We ran DFT-PBEsol on CuPt-ordered InGaAs2 (space group R3m) and found that its heat of formation is -0.23 eV atom⁻¹.
When ScMn6Ge6 (space group #191) is calculated with DFT-PBE, the heat of formation is -0.31 eV atom⁻¹.
We ran DFT-PBEsol on Al2CS (space group #156) and found that its hole effective mass (harmonic mean over directions) is 0.530 m₀, its Hill-averaged shear modulus GH is 59.44 GPa, its E_VRH is 147.7 GPa, its C11 is 222.8 GPa and its C12 is 69.22 GPa.
We ran DFT (LDA) on Pb2ZrTiO6 (space group #25) ((001) in-plane biaxial strain of -1%) and found that its computed band gap is 2.24 eV.
When LiGa2 (space group #191) is calculated with PET-MAD-S 1.6 (machine-learned potential) (remark: without LO-TO splitting), the maximum zone-center phonon frequency (no LO-TO splitting) is 269 cm⁻¹.
We ran DFT-PBE on BaSrMn2O6 (space group #187) (+1.2% strain applied along the [1-100] axis) (remark: not the ground state) and found that its maximum local spin moment is 2.722 μB, its energy relative to the unstrained structure is 0.593 meV per atom and its applied uniaxial stress (σ > 0 for tension) is 1.378 GPa.
When ZrMoCS (space group #187) is calculated with DFT-PBE, the atomic volume is 14.2 Å^3/atom.
When a freestanding sheet of WSSe (both in-plane lattice constants changed by -1.5%) is calculated with DFT-HSE06 (remark: doubtful), the electron affinity (EA) is 3.80 eV.
When SnO (space group #31) (+0.5% strain applied along the [001] axis) is calculated with PBE+D3(BJ), the computed Eg (direct) is 1.858 eV. In the lab, unstrained SnO (P4/nmm) shows a smallest direct gap of 2.27 eV.
We ran DFT-PBEsol on AlVO4 (space group #113) (8 GPa) and found that its atomic volume is 9.2 Å^3/atom.
When AlTaO4 (space group #13) is calculated with DFT-PBEsol, the minimum nearest-neighbour distance for Al is 1.894 Å.
When CdZnSe2 (space group #160) (cell parameters taken from CdZnS2) is calculated with PBE0@PBE, the computed Eg (direct) is 2.696 eV. Measurements on unstrained CdZnSe2 (alloy, F-43m) find a band gap of 2.1 eV (experimental value quoted from Adachi's 2009 compilation).
We ran PW91 on rock-salt ZrN (space group #225) (+1% strain applied along the [001] axis) and found that its density of states at the Fermi level is 0.342 states/eV per atom, its ⟨vF⟩ is 10.07 10⁵ m/s, its energy relative to the unstrained structure is 1.756 meV per atom and its applied uniaxial stress (σ > 0 for tension) is 4.750 GPa.
When In2GaAs3 (space group #9) (sheared by +3% between the [001] and [010] axes) is calculated with DFT-PBE, the energy relative to the unstrained structure is 2.294 meV per atom and the shear stress is 0.926 GPa.
When a freestanding sheet of NiO8Cl2 (both in-plane lattice constants changed by +0.5%) is calculated with PBEsol+U, the electron affinity (EA) is 4.73 eV.
We ran PET-MAD-S 1.6 (machine-learned potential) on Ge3SSeTe (space group #8) (sheared by +4.5% between the [010] and [001] axes) and found that its energy relative to the unstrained structure is 6.366 meV per atom and its shear stress is 1.802 GPa.
We ran DFT-r2SCAN on SnP3 (space group #166) (remark: without LO-TO splitting) and found that its maximum zone-center phonon frequency (no LO-TO splitting) is 409 cm⁻¹.
When Mo3InTe3 (space group #176) is calculated with PET-OMAD-S (machine-learned potential), the heat of formation is -0.21 eV atom⁻¹.
We ran DFT-PBE on a freestanding sheet of Bi4Te3Se3 (both in-plane lattice constants changed by +1.5%) and found that its electron effective mass is 0.10 m₀.
When Ag3In (space group #187) is calculated with DFT (LDA) (remark: doubtful), the DOS near EF (about ±0.2 eV) is 0.284 states/eV per atom and the ⟨vF⟩ is 9.466 10⁵ m/s.
When Si3N4 (space group #176) (at a pressure of 20 GPa, P63 starting geometry) is calculated with DFT-r2SCAN (remark: doubtful: it includes the strain energy of another functional's geometry), the enthalpy relative to the I-43d phase is -0.300 meV per atom.
We ran DFT-PBEsol on SrEuRu4Al6 (space group P6/mmm) and found that its atomic volume is 17.6 Å^3/atom.
We ran DFT-PBEsol on Mg2Pt (space group P6222) and found that its atomic volume is 18.6 Å^3/atom.
We ran PET-OMat-S (machine-learned potential) on Y2Sc2InN5 (space group Cm) and found that its Hill-averaged shear modulus GH is 105.8 GPa, its E_VRH is 261.2 GPa, its Poisson's ratio from the Hill-averaged bulk and shear moduli is 0.234, its polycrystalline longitudinal elastic wave velocity vl is 7.306 km s⁻¹, its polycrystalline shear wave velocity is 4.308 km s⁻¹ and its Debye temperature (elastic) is 601.7 K.